DFT results

PBEsol run on NaCl-type ZnPo finished: volume = 24.9 A^3/atom; vs expt.: ZnPo (F-43m): volume 31.39 Å³/atom (diffraction)
PET-OMat-S (machine-learned potential) run on AuNiF6 (P3) finished: volume = 13.9 A^3/atom
r²SCAN run on YInPbCl6 (P312) finished: volume = 33.4 A^3/atom
PBEsol run on Pt5PbP (P4/mmm) finished: volume = 16.2 A^3/atom
r²SCAN run on Si5Ge6C (P3m1), -0.75% uniaxial strain along [0001] finished: volume = 19.8 A^3/atom
r²SCAN run on Ta3AgAu (Cm) finished: volume = 17.5 A^3/atom
r²SCAN run on WFeNi6 (P4/mmm), at 10 GPa finished: volume = 10.8 A^3/atom
SevenNet-l3i5 (machine-learned potential) run on CoCu3 (Pmmn) (remark: not the ground state) finished: volume = 11.5 A^3/atom
rVV10 run on C22H14N2 (P21/c), at 4.5 GPa finished: volume = 7.8 A^3/atom; vs expt.: C22H14N2 (P21/c) at ambient pressure: volume 9.59 Å³/atom (293 K, diffraction)
MACE-MPA-0 (machine-learned potential) run on Ba4MgO5 (I4/m) finished: volume = 19.5 A^3/atom
rev-vdW-DF2 run on BiPOS2 (P4/nmm) finished: volume = 18.2 A^3/atom
PBEsol run on monoclinic NaSbS2, started as C2/c finished: volume = 23.0 A^3/atom; vs expt.: NaSbS2 (P-1): volume 23.95 Å³/atom (diffraction)
EAM (force field) run on Fe2Pt3Pd7 (C2/m) finished: volume = 14.1 A^3/atom
PET-OMat-S (machine-learned potential) run on Co4Ag3 (R-3m) finished: volume = 14.0 A^3/atom
PET-MAD-S 1.6+D3(BJ) (machine-learned potential) run on PbHg3SSe3 (P3m1), -1.5% biaxial strain in the (0001) plane finished: volume = 30.0 A^3/atom
MACE-MPA-0 (machine-learned potential) run on CoAuAg4Sn6 (P-3m1) finished: volume = 22.6 A^3/atom
PBEsol run on V (Im-3m) finished: volume = 13.0 A^3/atom; vs expt.: volume 13.88 Å³/atom (diffraction)
r²SCAN run on Pd5CuCd4 (P4/mmm), +3% uniaxial strain along [110] finished: volume = 16.4 A^3/atom
PBEsol run on Ga7N3As4 (R3m), at 8 GPa finished: volume = 16.2 A^3/atom
PBEsol run on MnCoPtAl (F-43m), -1% biaxial strain in the (110) plane finished: volume = 12.8 A^3/atom
PBEsol run on Lu3InC (Pm-3m) finished: volume = 21.0 A^3/atom
PET-MAD-S 1.6+D3(BJ) (machine-learned potential) run on C10H8N2 (P21/c), at 4.5 GPa finished: volume = 8.2 A^3/atom; vs expt.: C10H8N2 (P21/c) at ambient pressure: volume 10.67 Å³/atom (100 K, diffraction)
MACE-MPA-0 (machine-learned potential) run on Bi3O4I (P4/mmm) finished: volume = 20.0 A^3/atom
PBEsol run on Ni5In2 (Cccm) finished: volume = 13.1 A^3/atom